First-principles data

Calculations on K2EuSiSe5 (space group P21/c) (on the r2SCAN+rVV10 structure) with HSE06 hybrid DFT yield a calculated E_gap of 1.94 eV. In the lab, it shows a band gap of 2.0 eV (monoclinic).

With r2SCAN, Reuss's bound at 300 K, we obtain for Al2 O12 W3 (space group Pbcn) a compression modulus of 56 GPa.

Calculations on chalcopyrite CdSiP2 with AM05 yield a C33 of 109 GPa, a C44 of 55.0 GPa and a C66 of 53.3 GPa.

With r2SCAN0, we obtain for Cs1 Er1 Te3 Zn1 (space group Cmcm) (r2SCAN+rVV10 optimized structure) (remark: 4f levels left out) a calculated E_gap of 2.97 eV. When Cs1 Er1 Te3 Zn1 (Cmcm) is measured, the band gap is 2.12 eV (approximate value).

Calculations on cubic perovskite CaTiO3 with PET-OMATPES (a learned potential that was trained on r2SCAN), at its own relaxed structure and not DFT's yield an E_form of -3.36 eV per atom. Experimentally, CaTiO3 (β) has a formation enthalpy of -1660.6 kJ/mol, or -3.4423 eV/atom (298 K).

With revTPSS, we obtain for TaMn2 (space group P63/mmc) an E_form of -0.25 eV per atom. Measurements on it find a formation enthalpy of -43.51 kJ/mol (C14 Laves, MgZn2-type, high-temperature direct synthesis calorimetry).

Calculations on tetragonal Cr5Si3 with r2SCAN0 yield a magnetic moment per atom of 1.29 μ_B/atom.

Calculations on Heusler Rh2MnSn (at the r2SCAN geometry) with RPA yield a cohesive energy per atom of 4.90 eV per atom.

With r2SCAN+D3, we obtain for beta-Mg2Si a V/N of 20.8 Å³ per atom. Experimentally, it has a volume of 21.22 Å³/atom (diffraction).

With vdW-DF-cx, we obtain for elpasolite Cs2AgBiBr6 (remark: without LO-TO splitting) a highest phonon wavenumber at q = 0 (without LO–TO splitting) of 175 1/cm. Measurements on it find a highest zone-centre phonon of 177.3 cm⁻¹ (single crystal, multi-wavelength Raman spectroscopy).

With DFT (PBE), we obtain for Au2 Zr1 (space group I4/mmm) an a-axis length of 3.596 angstrom and a c lattice constant of 8.849 angstrom. Measurements on Au2 Zr1 (I4/mmm) find a = 3.53 Å (MoSi2 type).

With HSE06 hybrid DFT, we obtain for pyrochlore Y2Ti2O7 (remark: the highest of several) a longitudinal optical phonon frequency at the Γ point of 748 1/cm.

With revPBE+D3, we obtain for Ba2 Co1 O6 W1 (space group Fm-3m) an a-axis length of 8.110 angstrom. Measurements on it find a = 8.103 Å (diffraction).

Calculations on AgCd2GaS4 (space group Pmn21) (on the r2SCAN structure) with G0W0@r2SCAN yield a calculated lowest direct bandgap of 2.41 eV. When it is measured, the optical gap is 2.15 eV (orthorhombic, 300 K).

With B3LYP, we obtain for tetragonal Na3SbS4 (space group P-421c) a calculated E_gap of 3.36 eV.

With r2SCAN+D3, we obtain for NaV2O5 (space group Pmmn) an a-axis length of 3.587 angstrom, a unit-cell parameter b of 11.219 angstrom and a c lattice constant of 4.677 angstrom. Experiment gives it a = 3.611, b = 11.303, c = 4.753 Å (diffraction, on the paper's own axes).

With BEEF-vdW, we obtain for A15 V3Ge (space group Pm-3n) a magnetic moment per atom of 0.00 μ_B/atom.

With r2SCAN+rVV10, we obtain for almandine garnet Fe3Al2Si3O12 a magnetic moment per atom of 0.20 μ_B/atom.

With B3LYP, we obtain for Fe1 O4 Sb2 (space group P42/mbc) (remark: the highest of several in any direction) a longitudinal optical phonon frequency at the Γ point of 706 1/cm.

Calculations on trippkeite CuAs2O4 with DFT (PBEsol) (remark: without LO-TO splitting) yield a highest phonon wavenumber at q = 0 (without LO–TO splitting) of 750 1/cm. As measured, CuAs2O4 (P42/mbc) has a highest zone-centre phonon of 810 cm⁻¹ (micro-Raman).

With QSGW, we obtain for Ga4 S7 Sn1 (space group Pc) (at the r2SCAN geometry) a calculated E_gap of 4.22 eV. In experiments on it, the band gap is 3.1 eV.

Calculations on B1 Ni3 (space group Pnma) with DFT (PBE) yield a unit-cell parameter b of 6.639 angstrom and a c lattice constant of 4.395 angstrom. Experimentally, it has a = 5.227, b = 6.613, c = 4.39 Å (powder XRD, on the paper's own axes).

Calculations on MnI2 (space group P-3m1) with SCAN yield an E_form of -0.72 eV per atom. In experiments on it, the formation enthalpy is -58 kcal/mol (298 K).

With MS2, we obtain for Ce2 O3 (space group P-3m1) a V/N of 15.5 Å³ per atom. Experiment gives Ce2 O3 (P321) a volume of 15.80 Å³/atom (diffraction).

With optB88-vdW, we obtain for Ruddlesden-Popper Ba3Zr2S7 (space group P42/mnm) an E_form of -2.08 eV per atom.

With HSE06+D3, we obtain for L21 Ni2VSn an E_form of -0.38 eV per atom.

With B3LYP, we obtain for Gd1 Si1 (space group Pnma) a V/N of 23.0 Å³ per atom. When Gd1 Si1 (Pnma) is measured, the volume is 22.12 Å³/atom (diffraction).

With B3LYP, we obtain for O11 Pr2 Te4 (space group C2/c) (at the r2SCAN geometry) (remark: 4f levels left out) a calculated lowest direct bandgap of 5.27 eV.

With vdW-DF2, we obtain for Pd2Si (space group P-62m) a magnetic moment per atom of 0.00 μ_B/atom.

Calculations on modified-fluorite RuO2 with revTPSS yield a magnetic moment per atom of 0.00 μ_B/atom.

Calculations on Rb3Sb2Br9 (space group P-3m1) with r2SCAN meta-GGA yield a cohesive energy per atom of 2.66 eV per atom.

With PBE+D3, we obtain for L12 Cu3Au (space group Pm-3m) an E_form of -0.03 eV per atom. Measurements on Cu3Au (Pm-3m) find a formation enthalpy of -0.074 eV/atom (320 K).